Computed values

compound, space group, system, observed, functional, remark, result
epsilon-InSe, P-6m2, -, InSe (phase not stated): formation enthalpy -118 kJ/mol (298.15 K), PET-OMAD-S+D3(BJ) (machine-learned potential), -, ΔHf -0.43 eV atom⁻¹
BaSbAsO₆, "P312, no. 149", -, -, r2SCAN, -, computed band-gap energy 3.90 eV
Hf₂ZrVN₄, "P6̄m2, no. 187", fixed Hf₂ZrTiN₄ cell, -, AM05, -, DOS near EF (about ±0.2 eV) 0.589 states/eV per atom
La₄SnSe₃, "I4/mmm, no. 139", "uniaxial [100] strain of +1.6%, laterally clamped", -, MACE-MPA-0 (machine-learned potential), without LO-TO splitting, maximum zone-center phonon frequency (no LO-TO splitting) 157 1/cm
ordered In₀.₅Al₀.₅N, "R3̄m, no. 166", -, -, r2SCAN, -, a-axis lattice constant 3.076 Å; lattice parameter c 15.29 Å; ρ 6.753 g/cm^3; average distance from each atom to its closest neighbor 2.140 Å; minimum first-shell coordination distance d_min of Al 2.091 Å; maximum first-shell Al–neighbour separation r_max 2.091 Å
anti-Ruddlesden–Popper Ca₄As₂O, "I4/mmm, no. 139", -, -, PET-MAD-S 1.6 (machine-learned potential), -, mean atomic volume 22.6 Å³/atom
Sc₂InAlN₄, "R3̄m, no. 166", "biaxial ε∥ = -1.5%, (0001) plane", -, PBEsol, -, lowest optical phonon frequency at Γ (imaginary shown as negative) 120.8 1/cm; mean phonon thermal conductivity κph at a temperature of 300 K 12.06 W/(m·K); κL perpendicular to c at 300 K 14.41 W/(m·K); lattice thermal conductivity parallel to c (300 K) 7.363 W/(m·K); average κL at 300 K (isotopically pure) 12.07 W/(m·K)
CsGaSbH, "P3m1, no. 156", -, -, r2SCAN, -, effective mass of electrons 0.07 m_0
Na₂ZnO₂, "R3̄m, no. 166", -, -, vdW-DF-cx, -, computed band-gap energy 0.00 eV
Zn₂SiO₄, "I4̄2m, no. 121", "uniaxial [001] strain of +1%, laterally clamped", -, MACE-MPA-0 (machine-learned potential), -, strain energy 0.498 meV/atom; σ_uniaxial (tensile > 0) 1.237 GPa
wurtzite InP, "P6₃mc, no. 186", +0.75% strain applied along the [11̄00] axis, "unstrained InP (zincblende, F-43m): highest zone-centre phonon 308.2 cm⁻¹ (4.2 K, quoted from earlier work)", Vashishta (force field), without LO-TO splitting, maximum zone-center phonon frequency (no LO-TO splitting) 357 1/cm
SnO₂, "P3₂21, no. 154", -, -, PBEsol, -, lowest optical phonon frequency at Γ (imaginary shown as negative) 96.12 1/cm
BaIr₂B₂, "Fddd, no. 70", -, -, rMS-RPBEl, -, DOS near EF (about ±0.2 eV) 0.219 states/eV per atom
Ag₃PSe₄, "P4̄3m, no. 215", -, -, LDA, -, ΔHf 0.08 eV atom⁻¹
NaLiCdSiS₂Se₂, "P1, no. 1", -, -, r²SCAN+D3(BJ), -, mean atomic volume 23.4 Å³/atom
Al3PBi2, P3m1, -, -, PET-OMAD-S (machine-learned potential), "metallic, and in good metals electrons carry most of the heat; the lattice part leaves out scattering by electrons, so may be too high", lowest optical phonon frequency at Γ (imaginary shown as negative) 32.02 1/cm; mean phonon thermal conductivity κph at a temperature of 300 K 6.458 W/(m·K); κL perpendicular to c at 300 K 7.196 W/(m·K); lattice thermal conductivity parallel to c (300 K) 4.981 W/(m·K); average κL at 300 K (isotopically pure) 6.458 W/(m·K)
CaZnP, C2/m, +3% uniaxial strain along [010], -, r2SCAN, -, strain energy 4.334 meV/atom; σ_uniaxial (tensile > 0) 2.107 GPa
BaBO3, P1, at 3 GPa, -, r2SCAN, -, a-axis lattice constant 3.710 Å; b 5.380 Å; lattice parameter c 7.897 Å; ρ 4.511 g/cm^3; average distance from each atom to its closest neighbor 1.622 Å; minimum first-shell coordination distance d_min of B 1.326 Å
Ag2VPO6, C2/m, at 4 GPa, -, r2SCAN, -, εs 14.4
ZrTiN2, P-3m1, -, -, LDA, -, DOS near EF (about ±0.2 eV) 0.352 states/eV per atom
Al₄CO₄, "Cmc2₁, no. 36", "biaxial ε∥ = -0.5%, (001) plane", unstrained Al4CO4 (Cmc21): volume 12.46 Å³/atom (diffraction), MS-PBEl, -, mean atomic volume 12.6 Å³/atom
ScRhAu₂, "P4/mmm, no. 123", -, -, PET-MAD-S 1.6 (machine-learned potential), -, incompressibility 138 GPa
Co₄Pd₅, "I4/mmm, no. 139", -, -, PBEsol, -, lowest optical phonon frequency at Γ (imaginary shown as negative) 104.3 1/cm
wurtzite BeO, -, +4.5% shear deformation between [11̄00] and [112̄0], "unstrained BeO (hexagonal, P63mc): refractive index 1.719 (293 K); unstrained BeO (wurtzite, P63mc): exciton binding energy 175 meV, or 0.175 eV", HSE06+BSE, -, lowest direct exciton binding energy 0.650 eV; excitation energy of the lowest-lying bright excitonic state 8.816 eV; refractive index n at 589 nm with electron-hole interaction 1.792
ordered Al₀.₇₅Ga₀.₂₅O, "P1, no. 1", +1.2% strain applied along the [001] axis, -, SCAN+rVV10, -, strain energy 0.861 meV/atom; σ_uniaxial (tensile > 0) 1.714 GPa
Bi₂O₂Se, "I4/mmm, no. 139", "biaxial ε∥ = +3%, (100) plane", unstrained Bi2O2Se (I4/mmm): volume 18.49 Å³/atom (diffraction), WC, -, mean atomic volume 19.0 Å³/atom
La₃AsO₆, "R3̄, no. 148", -, -, SCAN+rVV10, -, mean atomic volume 16.5 Å³/atom
NaIF₂, "P6₃/mmc, no. 194", -, -, PBEsol+D3(BJ), -, mean atomic volume 20.2 Å³/atom
As₃GaN₄, "P3m1, no. 156", -, -, MACE-MPA-0 (machine-learned potential), -, lowest optical phonon frequency at Γ (imaginary shown as negative) -213.8 1/cm
Sb₂Al₃As₅, "I4̄m2, no. 119", under 3 GPa pressure, -, r2SCAN, without LO-TO splitting, maximum zone-center phonon frequency (no LO-TO splitting) 401 1/cm
Ru2CuPtO8, Immm, -, -, r2SCAN, -, a-axis lattice constant 6.231 Å; b 6.273 Å; lattice parameter c 6.384 Å; ρ 7.835 g/cm^3; average distance from each atom to its closest neighbor 1.919 Å; minimum first-shell coordination distance d_min of O 1.870 Å
Zr₂InN MAX phase, -, "biaxial ε∥ = -1.5%, (0001) plane", -, PET-OMat-S (machine-learned potential), -, lowest optical phonon frequency at Γ (imaginary shown as negative) 62.19 1/cm